First-principles data

MACE-MPA-0 (machine-learned potential) gives Sn2Pb2S3Te [Cm] a volume of 28.6 Å³/atom.

mBEEF gives TlPbCsCl6 [P312] a calculated smallest direct gap of 2.474 eV.

LDA gives zinc blende SiGe (+1% (111) biaxial strain) an energy relative to the unstrained cell of 2.524 meV/atom and a mean in-plane stress, positive in tension of 1.871 GPa.

SG4 gives Cu3Zn2Ge [R-3m] a density of states within about 0.2 eV of the Fermi level of 0.271 states/eV per atom.

PET-OMAD-S (machine-learned potential) predicts that Mo8W2NbTa [P-1] has a transverse speed of sound in a polycrystal of 2.721 km/s and an elastic Debye temperature of 363.0 K.

r2SCAN gives NaK3CsH5 [Cm] a formation energy of -0.24 eV/atom.

HSE06 gives Ca3PIBr2 [P4/mmm] a formation energy of -1.83 eV/atom.

HSE06 gives TaAuAl [P63/mmc] a density of states within about 0.2 eV of the Fermi level of 0.332 states/eV per atom, a shear modulus (Hill average) of 82.53 GPa, a Young's modulus (Hill average) of 215.2 GPa, an elastic constant C11 of 300.4 GPa, an elastic constant C12 of 147.7 GPa and an elastic constant C13 of 114.6 GPa.

r2SCAN predicts that Zr2CO [R-3m] has a resistivity at 300 K of 17.0 μΩ cm.

Experiment gives unstrained AlAgSe2 (I-42d) a band gap of 2.55 eV. HSE06 predicts that AlAgSe2 [P3m1] (-1.5% (0001) biaxial strain) has a calculated band gap of 1.81 eV.

PBEsol gives MgGeN2 [R-3m] (+1% uniaxial strain along [11-20]) an energy relative to the unstrained cell of 1.082 meV/atom and a uniaxial stress, positive in tension of 3.787 GPa.

r2SCAN gives Ti2N [Pnnm] (cell parameters taken from Hf2N) a lowest optical phonon at the zone centre (negative if imaginary) of 98.86 cm⁻¹.

LAK predicts that InLu3S [Pm-3m] has a density of states within about 0.2 eV of the Fermi level of 0.483 states/eV per atom.

r2SCAN predicts that Pb5S2Se3 [I4/mmm] (-1.5% (001) biaxial strain) has a calculated smallest direct gap of 0.524 eV.

r2SCAN+SOC predicts that ZrAg3LiSe4 [P-43m] has an electron effective mass of 0.30 m_e.

r2SCAN gives MgSiP2 [Cm] a formation energy of -0.46 eV/atom.

PET-OMat-S (machine-learned potential) predicts that TaNa2RbSe4 [I-42m] has a shear modulus (Hill average) of 6.08 GPa, a Young's modulus (Hill average) of 16.25 GPa, an elastic constant C11 of 34.93 GPa, an elastic constant C12 of 13.42 GPa, an elastic constant C13 of 10.52 GPa and an elastic constant C33 of 18.53 GPa.

AM05 predicts that MnHf3O [Pm-3m] has a calculated band gap of 0.00 eV.

r2SCAN predicts that NiIr [R-3m] has a resistivity from phonons at 300 K (in the basal plane) of 10.23 μΩ cm, a resistivity from phonons at 300 K (along c) of 9.314 μΩ cm, an electron-phonon coupling constant λ of 0.444 and an electrons' mean free path at 300 K of 4.891 nm.

r2SCAN+D3(BJ) predicts that RhAsSe [P213] (under 10 GPa pressure) has a static dielectric constant of 21.1.

r2SCAN-L predicts that Zn2CuAs [Fm-3m] has a formation energy of 0.25 eV/atom.

As measured, unstrained Sb2Te3 (R-3m) has a = 4.25 Å (hexagonal cell). As measured, unstrained Sb2Te3 (rhombohedral, R-3m) has a density of 6.5 g/cm³. r2SCAN+D3(BJ) gives rhombohedral Sb2Te3 (uniaxially strained by +0.8% along [1-100]) a lattice constant a of 4.304 Å, a lattice constant c of 30.84 Å, a density of 6.337 g/cm³, a mean distance to the nearest neighbour of 3.031 Å, a shortest distance from Te to its first shell of neighbours of 2.998 Å and a longest distance from Te to its first shell of neighbours of 3.167 Å.

PBEsol predicts that CdZnMg2Li4As4 [I-42m] has a formation energy of -0.60 eV/atom.

When SiC (4H, P63mc) is measured, the thermal conductivity is 345 W/(m K) (single crystal, along c, 300 K, semi-insulating). When SiC (6H, P63mc) is measured, the thermal conductivity is 4.9 W/(cm K), or 490 W/(m K) (in the basal plane, 298 K). When SiC (phase not stated) is measured, the thermal conductivity is 4.9 W/(cm K) (substrate). PET-OMAD-S (machine-learned potential) gives 2H-SiC [P63mc] a mean lattice thermal conductivity at 300 K of 498.8 W/(m K), a lattice thermal conductivity across the c axis at 300 K of 531.1 W/(m K), a lattice thermal conductivity along the c axis at 300 K of 434.2 W/(m K) and a mean lattice thermal conductivity at 300 K with a single isotope of each element of 561.1 W/(m K).